DFT results

When Li2ReMoO6 (space group R-3) is calculated with PBE+U, the density of states within about 0.2 eV of the Fermi level is 0.450 states/eV per atom.
We ran DFT (r2SCAN) on CoPd<sub>2</sub>Ni<sub>3</sub> (space group #38) and found that its density of states within about 0.2 eV of the Fermi level is 1.009 states/eV per atom, its spin polarisation near the Fermi level is -69.36 % and its largest spin moment on one atom is 2.171 μB.
We ran DFT (LDA) on gallium-II (space group #220) and found that its density of states within about 0.2 eV of the Fermi level is 0.405 states/eV per atom.
We ran DFT (LDA) on CrBiMoSb<sub>3</sub> (space group #6) and found that its density of states within about 0.2 eV of the Fermi level is 0.948 states/eV per atom, its spin polarisation near the Fermi level is -17.14 % and its largest spin moment on one atom is 2.291 μB.
We ran DFT-PBE on Fe<sub>2</sub>Pt<sub>3</sub>Pd<sub>3</sub> (space group #99) and found that its density of states within about 0.2 eV of the Fermi level is 0.956 states/eV per atom, its spin polarisation near the Fermi level is -39.41 % and its largest spin moment on one atom is 3.305 μB.
When ZrTaSnSe<sub>6</sub> (space group #156) (4 GPa) is calculated with DFT (r2SCAN), the density of states within about 0.2 eV of the Fermi level is 0.264 states/eV per atom.
We ran rVV10 on Pd<sub>2</sub>SnGe (space group #31) and found that its density of states within about 0.2 eV of the Fermi level is 0.285 states/eV per atom.
When AgCu<sub>5</sub>Sn<sub>2</sub> (space group #6) is calculated with DFT-PBE, the density of states within about 0.2 eV of the Fermi level is 0.263 states/eV per atom.
We ran rev-vdW-DF2 on hexagonal NbWTe4 (space group P-6m2, hexagonal) (-1% uniaxial strain along [1-100]) and found that its density of states within about 0.2 eV of the Fermi level is 0.603 states/eV per atom, its energy relative to the unstrained cell is 0.912 meV/atom and its uniaxial stress, positive in tension is -1.003 GPa.
When Ba<sub>2</sub>AuSbS<sub>4</sub> (space group #47) (1.5 GPa) is calculated with vdW-DF-cx, the density of states within about 0.2 eV of the Fermi level is 0.318 states/eV per atom.
When CaZn<sub>2</sub>Cu<sub>3</sub> (space group #65) (+1.5% [100] uniaxial strain) is calculated with SCAN (remark: doubtful: the k-mesh, or the interpolation on it, may be too coarse), the density of states within about 0.2 eV of the Fermi level is 0.428 states/eV per atom.
When Cr<sub>2</sub>Nb<sub>4</sub>C<sub>3</sub> (space group #164) (in the Ta<sub>2</sub>Nb<sub>4</sub>C<sub>3</sub> lattice) is calculated with DFT-PBEsol (remark: doubtful), the density of states within about 0.2 eV of the Fermi level is 0.704 states/eV per atom.
When Cu3Au-type MnPt<sub>3</sub> is calculated with WC, the density of states within about 0.2 eV of the Fermi level is 0.809 states/eV per atom, the mean Fermi velocity is 4.090 10⁵ m/s, the spin polarisation near the Fermi level is 29.51 % and the largest spin moment on one atom is 3.596 μB. As measured, it has an ordered moment of 3.6 μB (Cu3Au type, for Mn, 77 K, atomically ordered).
We ran DFT-PBE on InAsN<sub>2</sub> (space group #115) and found that its density of states within about 0.2 eV of the Fermi level is 0.244 states/eV per atom and its mean Fermi velocity is 6.171 10⁵ m/s.
When Ag<sub>6</sub>InSn (space group #123) ((001)-plane biaxial strain: -4.5%) is calculated with r2SCAN+D3(BJ), the density of states within about 0.2 eV of the Fermi level is 0.281 states/eV per atom.
When ZrMoS<sub>4</sub> (space group #187) is calculated with r2SCAN+rVV10 (remark: doubtful), the density of states within about 0.2 eV of the Fermi level is 0.156 states/eV per atom.
We ran DFT (LDA) on TaNbC<sub>2</sub> (space group #166) (-1.5% (0001) biaxial strain, out-of-plane dimension fixed) and found that its density of states within about 0.2 eV of the Fermi level is 0.322 states/eV per atom, its mean Fermi velocity is 7.878 10⁵ m/s and its mean in-plane stress, positive in tension is -13.01 GPa.
We ran r2SCAN+rVV10 on Sr<sub>2</sub>MnRePb<sub>4</sub> (space group #119) and found that its density of states within about 0.2 eV of the Fermi level is 0.671 states/eV per atom, its spin polarisation near the Fermi level is -32.37 % and its largest spin moment on one atom is 3.900 μB.
We ran optB88-vdW on TaAg (space group #129) (sheared by +1.5% between the [110] and [001] axes) and found that its density of states within about 0.2 eV of the Fermi level is 0.786 states/eV per atom, its mean Fermi velocity is 4.256 10⁵ m/s, its energy relative to the unstrained cell is 1.041 meV/atom and its shear stress is 1.208 GPa.
We ran DFT (LDA) on AgSnN (space group P63mc) (on the lattice of NaSnN) (remark: doubtful) and found that its density of states within about 0.2 eV of the Fermi level is 0.048 states/eV per atom.
When L12 Fe3Pt (space group Pm-3m) is calculated with WC, the density of states within about 0.2 eV of the Fermi level is 1.099 states/eV per atom, the mean Fermi velocity is 3.151 10⁵ m/s, the spin polarisation near the Fermi level is -63.15 % and the largest spin moment on one atom is 2.783 μB. In experiments on it, the ordered moment is 2.7 μB (for Fe).
When SrPbRu2O6 (space group Fm-3m) (on the lattice of SrCaRu2O6) is calculated with DFT-PBE, the density of states within about 0.2 eV of the Fermi level is 0.455 states/eV per atom, the spin polarisation near the Fermi level is 7.10 % and the largest spin moment on one atom is 0.930 μB.
When Ga<sub>2</sub>Sb<sub>3</sub>N<sub>4</sub>As (space group #44) is calculated with DFT (LDA) (remark: doubtful), the density of states within about 0.2 eV of the Fermi level is 0.212 states/eV per atom.
We ran optB88-vdW on Co<sub>4</sub>HfZrSi<sub>4</sub> (space group #12) and found that its density of states within about 0.2 eV of the Fermi level is 0.509 states/eV per atom.